Simulation summary

With r2SCAN meta-GGA, we obtain for tetragonal Cu2HgS4Si (I-42m) a calculated band gap of 0.70 eV. With HSEsol, we obtain for the (0 1 0) facet of monoclinic Ag2S6Sc2Sn (C2/m) (film thickness 11.2 Å) a calculated band gap of 1.81 eV. With GGA-PBEsol, we obtain for orthorhombic Cd4S3Se (Pmmm) a formation energy of -0.51 eV/atom. With PBEsol+DMFT, we obtain for substitutional Re on the Al site in cubic AlMn (Pm-3m) (1 of 16 replaced) a largest lasting moment of a d shell in the paramagnet of 2.631 μB and a largest instantaneous moment of a d shell of 3.009 μB. With r2SCAN meta-GGA, we obtain for substitutional Si on the N site in cubic Cu3N (Pm-3m) (1 of 8 replaced) a mean distance from the doped site to its 6 nearest neighbours of 2.322 Å and a change in volume per atom of -0.155 %. With rVV10, we obtain for monoclinic Al3Ga3In2S4Te4 (Cm) a formation energy of -0.51 eV/atom. Calculations on substitutional Pt on the Zn site (6-fold site) in cubic Hf3NZn3 (Fd-3m) (1 of 12 replaced) with SG4 yield a density of states within about 0.4 eV of the Fermi level of 0.563 states/eV per atom. With GGA-PBEsol, we obtain for Ag substituting for Pd in Pd2AuZn3 (P4/mmm) (25% Ag) a density of states within about 0.4 eV of the Fermi level of 0.309 states/eV per atom. With HSE06 hybrid DFT, we obtain for a neutral As-on-Se antisite (site 1 of 2) in Y6GaAs2Se3 (C2/m) (36-atom cell) a density of states within about 0.4 eV of the Fermi level of 0.218 states/eV per atom. Calculations on substitutional Zr on the Nb site in trigonal HfNbTa (P3m1) (1 of 9 replaced) with HSE06 hybrid DFT yield a density of states within about 0.4 eV of the Fermi level of 0.929 states/eV per atom. Calculations on a (001)-oriented film of Mo11V (film thickness ~13 Å, {110}-oriented with respect to the parent cubic axes) with r2SCAN meta-GGA yield a calculated band gap of 0.00 eV. Calculations on tetragonal GePrTi (P4/nmm) with GGA-PBEsol yield a lattice constant a of 4.015 Å, a lattice constant c of 7.767 Å, a density of 6.933 g/cm³, a mean distance to the nearest neighbour of 2.791 Å and a shortest distance between two atoms of 2.680 Å. In the lab, it shows a = 4.117, c = 7.872 Å (diffraction). Calculations on the (100) surface of BeCN2 (I-4m2) (14.8 Å film) with r2SCAN meta-GGA yield an ionization energy of 6.32 eV. With DFT-LDA, we obtain for a neutral Al-on-Zr antisite in Zr2NiAl8 (P4/mmm) (33-atom cell, from the pure elements) (remark: doubtful: it includes the strain energy of another functional's geometry) a formation energy of 2.32 eV. With MS-PBEl, we obtain for a sheet of MnNiS4 (C2/m) (1 layer) an ionization energy of 5.70 eV. Calculations on the (0 1 0) facet of monoclinic Cd5S2Se2Te (Cm) (film thickness 6.4 Å) with HISS yield an ionization energy of 6.47 eV. With HSE06+D3(BJ), we obtain for a neutral vacancy on the Se sublattice (site 2 of 8) in triclinic S2Se8Sn4Zr (P1) (30-atom simulation cell) a calculated widest gap near the Fermi level of 0.930 eV and a calculated gap between filled and empty levels of 0.930 eV. With HSE06 hybrid DFT, we obtain for the (11-20) facet of trigonal Cl6GeScTl (P312) (film thickness 13.4 Å) a calculated smallest direct gap of 4.466 eV. Calculations on the (0 0 1) facet of A15 Fe (Pm-3n) (film thickness 7.2 Å) with HSE06 hybrid DFT yield a density of states within about 0.2 eV of the Fermi level of 0.317 states/eV per atom, a spin polarisation near the Fermi level of -29.66 % and a largest spin moment on one atom of 3.169 μB. With WC, we obtain for SnPbTi2O6 (I4mm) a shear modulus (Hill average) of 46.27 GPa, a Young's modulus (Hill average) of 117.5 GPa, a Poisson's ratio (Hill average) of 0.270, a longitudinal speed of sound in a polycrystal of 4.663 km/s, a transverse speed of sound in a polycrystal of 2.616 km/s and an elastic Debye temperature of 371.4 K. Calculations on substitutional Sn on the Zn site (6-fold site) in monoclinic AuY2Zn5 (P2_1/m) (1 of 20 replaced) with r2SCAN meta-GGA yield a substitution energy of -0.06 eV. Calculations on the (1 0 0) facet of orthorhombic Ag3Sn (Imm2) (film thickness 9.4 Å) with HLE17 (remark: doubtful) yield a density of states within about 0.2 eV of the Fermi level of 0.448 states/eV per atom. With r2SCAN meta-GGA, we obtain for substitutional vanadium on the Co site in cubic CoGaMn2 (F-43m) (1 of 8 replaced) (remark: doubtful) a net spin moment of the cell of 60.01 μB and a largest spin moment on one atom of 3.700 μB. Calculations on Ir substituting for Fe (site 1 of 2) in Fe3O4 (Cmcm) (1 in 18) with r2SCAN meta-GGA (remark: not the ground state; doubtful: the average over energy may be far from the value at the Fermi level itself, and can even change the other way) yield a density of states within about 0.4 eV of the Fermi level of 0.379 states/eV per atom.